Simulation summary

With GGA-PBEsol, we obtain for Pb5STe4 in I4/mmm (-1% biaxial strain in the (001) plane) (remark: doubtful: the gap is so narrow that the bands may be inverted) an average electron effective mass of 0.15 mₑ.
Measurements on unstrained BeO (wurtzite, P63mc) find a band gap of 10.6 eV. With GW (G0W0@PBEsol), we obtain for α-BeO (-0.5% biaxial strain in the (0001) plane) a computed band gap of 10.49 eV.
With TPSS, we obtain for ordered In$_{0.75}$Al$_{0.25}$N in Cm (+0.75% biaxial strain in the (001) plane) (remark: doubtful: the gap is so narrow that the bands may be inverted) a directional harmonic mean hole mass ⟨1/m$_{h}$*⟩⁻¹ of 0.118 mₑ.
Calculations on Sr2ZrTiO6 in P4/mmm with GGA-PBE yield a computed band gap of 1.82 eV.
Calculations on Cr1 N3 Ti2 in Immm (-1.6% biaxial strain in the (001) plane) with GGA-PBEsol yield a unit-cell edge length a of 2.910 angstrom, a b-axis length of 4.110 angstrom, a cell length c of 8.885 angstrom, a mass per unit volume of 5.930 g/cc, a mean nearest-neighbour (NN) spacing of 2.048 angstrom and a shortest Cr–neighbor distance in the first coordination shell of 2.055 angstrom.
Calculations on Al5 In1 Sb6 in P31m with HSE06@PBE yield a computed band gap of 1.43 eV.
With TPSS, we obtain for Cs2 O3 Pb1 in Cmc2$_{1}$ an average electron effective mass of 0.50 mₑ.
With GFN1-xTB (tight binding), we obtain for ordered Si$_{0.25}$Ge$_{0.75}$ in P-6m2 (-1% uniaxial strain along [1-100]) a lowest ω$_{opt}$(Γ) (< 0 if imaginary) of 43.75 cm-1.
Calculations on ZrTi3Si4 in P21/m (+2.25% uniaxial strain along [010]) with GGA-PBEsol yield a strain energy E$_{s}$ of 4.825 meV per atom and an axial stress under uniaxial loading (tensile positive) of 4.574 GPa.
With GGA-PBE, we obtain for Ge2 Ni3 Pr2 Si3 in Ibam a volume of 16.6 A^3/atom.
With GGA-PBEsol, we obtain for B2 La1 O6 Sc1 in R-3 a directional harmonic mean hole mass ⟨1/m$_{h}$*⟩⁻¹ of 1.782 mₑ.
With GGA-PBE, we obtain for ordered Cd$_{0.2}$Mg$_{0.8}$S$_{0.2}$Se$_{0.8}$ in Imm2 a directional harmonic mean hole mass ⟨1/m$_{h}$*⟩⁻¹ of 0.491 mₑ.
Calculations on S1 Se5 V2 Zr1 in P3m1 with PBE+D3(BJ) yield a unit-cell edge length a of 3.473 angstrom, a cell length c of 17.40 angstrom, a mass per unit volume of 5.663 g/cc, a mean nearest-neighbour (NN) spacing of 2.525 angstrom, a shortest Se–neighbor distance in the first coordination shell of 2.506 angstrom and a maximum first-shell Se–neighbour separation r$_{max}$ of 2.653 angstrom.
Calculations on Cd1 S4 Se2 Zn5 in P3m1 (-0.8% uniaxial strain along [1-100]) with GGA-PBE yield a computed lowest direct band-gap energy E$_{dir}$ of 1.251 eV.
Calculations on Ca1 Co1 Ni1 P2 in I-4m2 (+3.6% uniaxial strain along [001]) with GGA-PBEsol yield a N(E) within ~0.2 eV of E$_{F}$ of 0.713 states/eV per atom, a spin polarisation in the vicinity of the Fermi level of -31.26 %, a maximum local spin moment of 0.605 μ_B, a strain energy E$_{s}$ of 8.134 meV per atom and an axial stress under uniaxial loading (tensile positive) of 4.904 GPa.
When Cu2NiSn (Fm-3m) at ambient pressure is measured, the volume is 13.26 Å³/atom (diffraction). With GGA-PBE, we obtain for Cu2NiSn in F-43m (at 10 GPa) a volume of 13.1 A^3/atom.
With GGA-PBEsol, we obtain for ordered Cd$_{0.5}$Zn$_{0.5}$GeO$_{3}$ in R3 a ΔH$_{f}$ of -1.58 eV per atom.
With r²SCAN, we obtain for Cs2SnBr3I3 in R3m (+2% biaxial strain in the (11-20) plane) a volume of 43.3 A^3/atom.
As measured, Ba2SiO4 (Pnma) at ambient pressure has a volume of 15.84 Å³/atom (diffraction). Calculations on orthorhombic Ba2SiO4 in Pnma (at 8 GPa) with rigid-ion Morse (force field) yield a volume of 15.0 A^3/atom.
Calculations on Sr2BiTaO6 in Pmm2 with r²SCAN yield a directional harmonic mean hole mass ⟨1/m$_{h}$*⟩⁻¹ of 1.158 mₑ.
Calculations on a sheet of Se2 Ta1 with LDA yield a N(E) within ~0.2 eV of E$_{F}$ of 0.612 states/eV per atom.
Calculations on C1 Cr1 Si1 V1 in R3m with GGA-PBEsol yield a mass per unit volume of 5.504 g/cc, a mean nearest-neighbour (NN) spacing of 2.110 angstrom, a unit-cell edge length a of 2.826 angstrom, a cell length c of 18.71 angstrom and an average of the 3 shortest interatomic distances from the V site of 1.995 angstrom.
Calculations on O5 S1 Ti1 in Pnma (+1.6% biaxial strain in the (100) plane) with GGA-PBE yield a computed band gap of 2.15 eV.
Calculations on As2 C1 Pb1 Se5 in P3m1 with HSE06 yield a computed band gap of 0.37 eV.